crystal, symmetry, case, method, result, expt.
Zr6ZnO, P-1, -, r2SCAN, volume per atom 19.6 Å³ per atom, -
lanthanum tungsten nitride, R3c, temperature: 300, HSE06, HSE06 lattice thermal conductivity κ_lat in the c direction at 300 K from the phonon Boltzmann equation 6.65 W/m·K, -
LiNbO3-type nickel titanate, -, -, r2SCAN+U, "thermal-conductivity-weighted median phonon mean free path Λ50 at 300 K (Boltzmann transport, r2SCAN with Hubbard U) 42.6 nm; four-phonon contribution to the total scattering rate of heat-carrying phonons at 300 K (BTE, r2SCAN+U) 3.6 %", -
CuCdVO4, Cmcm, -, phonons at Γ and the response to a field (r2SCAN+U), static permittivity entered in the AMSET transport calculation 12.0; effective polar-mode energy Epo 36 meV, -
MnCo2Ni8, C2/m, -, r2SCAN, volume per atom 10.8 Å³ per atom, -
FePd5, Cmmm, (001) surface plane, r2SCAN, surface energy σ 1.77 J m-2, -
Sr3GaN3, P6_3/m, -, r2SCAN+rVV10, ΔHf -0.86 eV per atom, -
Mg2VO3, Immm, -, r2SCAN+U, volume per atom 9.6 Å³ per atom, -
IrIn2, Fddd, -, "PBEsol, harmonic", "lowest Γ-point optical phonon frequency (PBEsol, negative if imaginary) 22 1/cm; PBEsol wavenumber of the highest mode at q = 0 with no LO-TO correction 218 1/cm; PBEsol frequency of the softest cell-doubling mode (negative values denote imaginary modes) 25 1/cm; PBEsol minimum phonon frequency ω_min (negative if imaginary, otherwise set to 0) 0 1/cm; PBEsol highest phonon frequency ω_max 218 1/cm; PBEsol mean phonon frequency ⟨ω⟩ 111 1/cm", -
ThB4O8, C2/c, -, HSE06, ΔHf -2.86 eV per atom, -
PbLa3O6, C2/c, (20-1) surface plane, r2SCAN, surface energy σ 0.75 J m-2, -
ScZrN2, R-3m, spin-orbit: if heavy, r2SCAN, "electrical resistivity due to phonon scattering at 300 K in the direction of highest conductivity (r²SCAN plus any spin-orbit coupling correction) 12.97 μΩ-cm; r2SCAN electrical resistivity anisotropy ratio (max/min, including any SOC correction) 1.08; phonon-limited resistivity at 77 K from the Ziman formula (r2SCAN, including any spin-orbit correction) 0.72 μΩ-cm; d ln ρe-ph/dT at T = 300 K (r2SCAN, SOC-corrected where applicable) 0.476 % per K; Drude relaxation time at 300 K (r2SCAN, with any spin-orbit correction) 8.6 fs; ωp (r2SCAN + SOC correction, if any) 6.55 eV", -
Hf6NiTe2, P-62m, -, r2SCAN, calculated density 12.52 g cm⁻³; E_hull (compound itself excluded from the hull) -5 meV atom⁻¹; E_coh 5.77 eV per atom; D(EF) 0.44 per eV per atom, -
KAlSb4, Pnma, -, HSE06, calculated E_gap 0.71 eV, -
LaPN2, C2/c, -, r2SCAN, ΔHf -1.16 eV per atom, -
alpha-BaCu2Se2, -, -, HSE06+D3, calculated minimum direct energy gap 1.72 eV; calculated density 6.81 g cm⁻³; E_hull (compound itself excluded from the hull) -51 meV atom⁻¹, band gap 1.63 eV (diffuse reflectance)
Bi3InO6, R-3, -, r2SCAN, bulk modulus B0 69 GPa, -
Y3Se4, Cmmm, -, r2SCAN, calculated E_gap 0.00 eV, -
AgAl3As2Te2, Cm, -, r2SCAN, static dielectric constant κ 10.6, -
Th5CSb3, P6_3/mcm, -, r2SCAN, rigidity modulus 50 GPa; Young's modulus E 128 GPa, -
Rh3Zn4, R-3, -, r2SCAN, calculated density 10.14 g cm⁻³; E_hull (compound itself excluded from the hull) -14 meV atom⁻¹; E_coh 3.62 eV per atom; D(EF) 0.37 per eV per atom, -
Gd2HfO5, Cmcm, -, HSE06, calculated minimum direct energy gap 5.59 eV; calculated Eg^SOC 5.41 eV, -
FeGeSbO6, P4_2nm, -, r2SCAN+U, bulk modulus B0 223 GPa, -
imiterite (Ag2HgS2), P2_1/c, -, r2SCAN+rVV10, "κL along the highest-κ direction at 300 K (r2SCAN, BTE) 0.55 W/m·K", -
Ti3Ag2, I4/mmm, -, r2SCAN, ΔHf 0.00 eV per atom, -
RbTlO2, R-3m, -, r2SCAN, magnetic moment 0.00 μB/atom, -
HfZrO, P2_1/c, (010) surface plane, r2SCAN, E_vac − EF 4.12 eV, -
Cu2ZrGa, Fm-3m, spin-orbit: if heavy, isotropic Eliashberg theory in r2SCAN, superconducting critical temperature Tc from the isotropic Eliashberg equations 0.6 K, -
Ba2Mn2Bi2O, P6_3/mmc, -, r2SCAN+rVV10, bulk modulus B0 45 GPa, -
t-zirconia, -, -, r2SCAN+rVV10, ΔHf -3.79 eV per atom, ZrO2 (P21/c): formation enthalpy -3.802 eV per atom (at 298.15 K)
Pr6IrO12, R-3, -, r2SCAN, ΔHf -3.05 eV per atom, -
YMn4Ga4Al4, I4/mmm, "double counting: fixed, kelvin: 600, wavelength: 633", "r2SCAN+DMFT at 600 K with a fixed double counting, paramagnetic, from the conductivity under 0.5 eV", effective plasma frequency ωp from the DMFT optical spectral weight below 0.5 eV 3.78 eV, -